Task: estimate the rMS-RPBEl result for Cs2UI6 in Fm-3m.
Answer: largest atomic spin magnetic moment 2.137 μ_B

Q: What does HISS give for the CdS₃Zn₂(100) surface in Imm2 (9.7 Å film)?
A: The VBM depth below vacuum is 7.0 eV.

Task: estimate the AM05 result for a (110) surface slab of CaS₂Y (about 11 Å thick ({100} on the underlying cubic axes), with Sr for the outermost Ca) (remark: doubtful).
Answer: work function 1.5 eV

Task: estimate the HSE12 result for the (101) surface of Cr2Co in I4/mmm (9.4 Å film) (remark: doubtful: it includes the strain energy of another functional's geometry).
Answer: E_surf 3.8 J/m2

Q: What does LDA give for the (001) surface of FeCo4Ni8 in C2/m (10.1 Å film) (remark: doubtful: it includes the strain energy of another functional's geometry)?
A: The E_surf is 3.7 J/m2.

Q: What does BEEF-vdW give for Ge₃Se₈Sn in C2?
A: The electron effective mass m* is 0.33 m0.

Q: What does HISS give for the (101) surface of Pd3Al in I4/mcm (8.9 Å film) (remark: doubtful: it includes the strain energy of another functional's geometry)?
A: The E_surf is 1.4 J/m2.

Q: What does r2SCAN+D4+SOC give for a neutral In-on-Te antisite (site 3 of 5) in a sheet of InSb5Se4Te5 (30-atom cell, from the pure elements) (remark: doubtful: it includes the strain energy of another functional's geometry)?
A: The energy of formation is 1.5 eV.

Task: estimate the r2SCAN+SOC result for the Au₅Pd₄(010) surface in Immm (8.5 Å film).
Answer: average DOS within approximately ±0.2 eV of the Fermi level 0.792 states/eV per atom

Q: What does HSE06 give for a neutral Ge_Si center (next to 2 Si and 2 Sn) in GeSi₃Sn₄ in Amm2 (32-atom cell)?
A: The calculated widest band gap in the vicinity of the Fermi level is 0.523 eV and the calculated HOMO-LUMO energy gap ΔEHL is 0.523 eV.

Task: estimate the PBEsol result for the Mg₂SeTe(101̄0) surface in R3̄m (10.4 Å film).
Answer: calculated smallest valence-to-conduction band gap at the same k-point 0.264 eV

When Si0.2Ge0.8 (hexagonal (lonsdaleite, 2H) random alloy, P63/mmc) is measured, the band gap is 0.57 eV (nanostructure, 4 K, photoluminescence).
Task: estimate the PBEsol result for the Ge₄Si(101) surface in I4₁/amd (11.8 Å film, hydrogen-capped).
Answer: calculated smallest valence-to-conduction band gap at the same k-point 0.747 eV

Task: estimate the r2SCAN result for a neutral Pb vacancy in Sr2TiPbO6 in P21/c (40-atom cell).
Answer: calculated widest band gap in the vicinity of the Fermi level 1.058 eV and calculated HOMO-LUMO energy gap ΔEHL 1.058 eV

Q: What does r2SCAN give for the Cd₂S₂TeZn(112̄0) surface in P3m1 (8.3 Å film)?
A: The electron affinity is 3.9 eV.

Q: What does optB88-vdW give for Pb₃S₄Sn in Pm?
A: The calculated HOMO-LUMO energy gap ΔEHL is 0.154 eV.

Task: estimate the WC result for NbO₁₄TaY₆ in C2 (remark: doubtful: it includes the strain energy of another functional's geometry).
Answer: formation energy referenced to the C2221 phases of Y₃TaO₇ and Y₃NbO₇ -0.008 meV per atom

Q: What does PBEsol give for a neutral V_O center (site 3 of 3) in IrO₆Sr₃ in P2₁/c (40-atom cell, from the pure elements) (remark: not the ground state)?
A: The energy of formation is 2.9 eV.

Task: estimate the LDA result for a Bi_Te center in Pt₂Se₃Te in Pm (1 in 4).
Answer: average DOS within approximately ±0.4 eV of the Fermi level 0.304 states/eV per atom

Task: estimate the r2SCAN result for Pd₂Se₃ in R3̄c.
Answer: lattice constant a 6.478 Å and c 16.87 Å

Task: estimate the MACE-MPA-0 (machine-learned potential) result for a Mg_Sn center (next to 1 Ge and 3 Si) in GeSi₄Sn in P3m1 (1 in 6).
Answer: energy of substitution 0.5 eV

Q: What does PBEsol give for AgPd₅Sn₃ in P6₃/mcm?
A: The cell volume per atom is 17 Å3/atom.

In experiments on MnS (Fm-3m), the Debye temperature is 419 K (NaCl type, from elastic constants).
Task: estimate the PET-OMat-S (machine-learned potential) result for alpha-MnS.
Answer: longitudinal sound speed in the polycrystalline material 5.274 km/s, speed of sound (shear waves, polycrystal) 3.318 km/s and Debye temperature ΘD from the average sound velocity 437.3 K

Task: estimate the r2SCAN+D3(BJ) result for a N_O center (1-fold site) in AgCrFO₃ in C2/m (16.7% N).
Answer: lattice constant a 9.208 Å, cell parameter along the b axis 7.504 Å, c 4.888 Å, mean dopant–nearest-neighbour distance 1.662 Å and relative change in volume per atom -0.373 %

Q: What does PBEsol+D3 give for the SrTe₂(100) surface in I4/mcm (13.8 Å film)?
A: The electron affinity is 3.8 eV.

Task: estimate the r2SCAN+rVV10 result for a Fe_Mo center in Mo₂S₈TaTi in P6̄m2 (1 in 6) (remark: doubtful).
Answer: net spin magnetization integrated over the cell 0.645 μ_B

Q: What does PBEsol give for a C_N center in HfN in P6₃/mmc (1 in 24)?
A: The average DOS within approximately ±0.4 eV of the Fermi level is 0.243 states/eV per atom.

Task: estimate the r2SCAN+D3(BJ) result for a K_Sc center (site 1 of 2) in O₆ScY₃ in R3̄ (1 in 4).
Answer: energy of substitution 11.7 eV

Q: What does SevenNet-0 (machine-learned potential) give for the Ir₃Mg₂Sb(101̄0) surface in P3̄m1 (7.7 Å film)?
A: The E_surf is 1.7 J/m2.

Q: What does PBEsol give for Cu₃Ni₂Pt in R3̄m?
A: The bulk modulus K is 206 GPa.

Q: What does HSE06 give for the Cr₂MoW₃(110) surface in P4/mmm (4.3 Å film)?
A: The work function is 4.7 eV.

Task: estimate the HSE06 result for an Al_Ti center in CaO₄Ti₂ in Cmcm (1 in 12).
Answer: average DOS within approximately ±0.4 eV of the Fermi level 0.149 states/eV per atom

Q: What does HISS give for the Ta₅Ti(001) surface in P2₁/m (16.0 Å film) (remark: doubtful: it includes the strain energy of another functional's geometry)?
A: The E_surf is 3.1 J/m2.